We ran PET-OMat-S+D3(BJ) (machine-learned potential) on CdZn2SSe2 (Imm2) and found that its atomic volume is 23.4 Å^3/atom. We ran DFT-HSE06 on Mg₅HgSe₄Te₂ (P3m1) and found that its atomic volume is 29.2 Å^3/atom. We ran PET-MAD-S 1.6 (machine-learned potential) on Y2CF2 (P-3m1) and found that its atomic volume is 14.8 Å^3/atom. We ran DFT-HSE06 on ordered GaP₀.₄As₀.₆ (Cm) (at 6 GPa) and found that its atomic volume is 20.5 Å^3/atom. When RbMg₄Sb₃ (P4/mmm) (at 8 GPa) is calculated with PET-MAD-S 1.6+D3(BJ) (machine-learned potential), the atomic volume is 24.8 Å^3/atom. We ran GFN1-xTB (tight binding) on ordered Sn₀.₂₅Ge₀.₇₅ (P3m1) and found that its atomic volume is 26.1 Å^3/atom. We ran PET-OMAD-S (machine-learned potential) on CoAl₂ (I4/mmm) and found that its atomic volume is 12.6 Å^3/atom. When SbTe₂Se₃ (Pm) is calculated with r2SCAN-L, the atomic volume is 28.9 Å^3/atom. We ran HSE12 on TaTiMn (Imma) (remark: doubtful: it relaxed to a cell whose proportions differ from the given one's by over 8%) and found that its atomic volume is 14.9 Å^3/atom. We ran DFT (LDA) on Cr₃Si (Pm3̄n) (-3.6% biaxial strain in the (110) plane) and found that its atomic volume is 10.4 Å^3/atom. As measured, unstrained Cr3Si (Pm-3n) has a volume of 11.81 Å³/atom (diffraction). When CuGaSn (P4/nmm) is calculated with DFT (LDA), the atomic volume is 18.3 Å^3/atom. We ran PET-OMAD-S (machine-learned potential) on Al₆AsN₅ (P31m) and found that its atomic volume is 12.0 Å^3/atom. When RuCuGaAl (F4̄3m) is calculated with MACE-MPA-0 (machine-learned potential), the atomic volume is 13.2 Å^3/atom. When SnPb₅Si₂ (I4̄) is calculated with DFT-PBEsol, the atomic volume is 34.2 Å^3/atom. When TaAu (Cmme) (at 10 GPa) is calculated with DFT-PBEsol, the atomic volume is 16.5 Å^3/atom. We ran DFT-r2SCAN on InO (I4/mmm) and found that its atomic volume is 18.3 Å^3/atom. When PtCoGeSi (Pmn2₁) is calculated with DFT-r2SCAN, the atomic volume is 14.0 Å^3/atom. We ran DFT-PBEsol on ordered Mg₀.₂₅Cd₀.₂₅Zn₀.₅Se₀.₅S₀.₅ (C2) (-0.75% biaxial strain in the (001) plane) and found that its atomic volume is 22.8 Å^3/atom. We ran MACE-MPA-0 (machine-learned potential) on La₆CuNi₃ (Amm2) and found that its atomic volume is 26.0 Å^3/atom. We ran optB86b-vdW on PdSe₂ (Pa3̄) (+0.75% biaxial strain in the (001) plane) and found that its atomic volume is 20.2 Å^3/atom. When unstrained PdSe2 (Pbca) is measured, the volume is 21.20 Å³/atom (diffraction). When ordered Mg₀.₂₅Zn₀.₇₅Se (P3m1) is calculated with PET-OMat-S (machine-learned potential), the atomic volume is 24.4 Å^3/atom. We ran MACE-MPA-0 (machine-learned potential) on KNaLiAs (R3m) and found that its atomic volume is 28.9 Å^3/atom. When Ga₂SeTeS (Cc) is calculated with DFT-PBEsol, the atomic volume is 25.4 Å^3/atom. We ran DFT-r2SCAN on TiMoNiAl (F4̄3m) and found that its atomic volume is 14.0 Å^3/atom.